Simulation summary

With r²SCAN+D4, we obtain for ikunolite (Bi4S3) (R-3m) a 4-phonon to total scattering rate ratio for heat-carrying modes (phonon BTE, r2SCAN, 300 K) of 16.0 % and a phonon mean-free-path at a normalised accumulated thermal conductivity of 0.5 at 300 K (Peierls–Boltzmann equation, r²SCAN) of 14.0 nm.
With HSE06+D3, we obtain for strontium selenate (SrSeO₄) (P2₁/c) a mean atomic volume of 14 Å³/atom. In the lab, it shows a volume of 14.52 Å³/atom (diffraction).
Calculations on Al₂SiSe(211) surface (I4̄2d) with r²SCAN+rVV10 yield an E_surf of 1.0 J/m^2.
With r2SCAN meta-GGA, we obtain for Lu₂CoAl₃ (P6₃/mmc) a ΔH_f of -0.5 eV/atom.
With r²SCANh, we obtain for ordered Mg₀.₂₅Cd₀.₇₅Te (Amm2) a net spin moment of 0.0 μB/atom.
With r²SCAN+U, we obtain for GaCrO₃(100) surface (C2/c) an E_surf of 1.5 J/m^2.
With r²SCAN+U+rVV10, we obtain for Cu₂CoTeO₆ (Ibca) (remark: the magnetic order is undecided) a net spin moment of 0.1 μB/atom.
With r2SCAN meta-GGA, we obtain for Cu6SnMoS8 (F-43m) an electronic dielectric permittivity ε_el (r2SCAN meta-GGA) of 7.62.
With HSE06 hybrid DFT, we obtain for Ca₂SnGeN₄ (Pmn2₁) a calculated electronic band gap of 2.1 eV.
With r2SCAN meta-GGA, we obtain for ordered Mg₀.₇₅Zn₀.₂₅O(010) surface (Cm) an E_surf of 1.4 J/m^2.
With r²SCANh, we obtain for MgSnO3 (R3c) an ε_inf of 3.58, a lowest zone-centre optical mode frequency of 198 cm^-1 and a frequency of the highest optical mode at the Γ point (LO–TO splitting included) of 747 cm^-1.
Calculations on AgMn₄Se₈ (F4̄3m) (temperature: 300, mass of: Ag, mass: 24.0) with Boltzmann equation in r²SCAN, with Ag's mass set to 24 yield an average phonon linewidth-to-frequency ratio at 300 K from the r2SCAN Boltzmann transport equation with the mass of one element modified of 1.36 %, a wave-like tunneling fraction of the lattice thermal conductivity at 300 K from the Boltzmann transport equation in r2SCAN with the mass of one element altered of 3.95 %, a four-phonon contribution to the total scattering rate of heat-carrying phonons at 300 K with one element's mass modified (BTE, r2SCAN) of 7.0 % and a Λ_50 at 300 K (phonon BTE, r2SCAN, mass of one element changed) of 42.4 nm.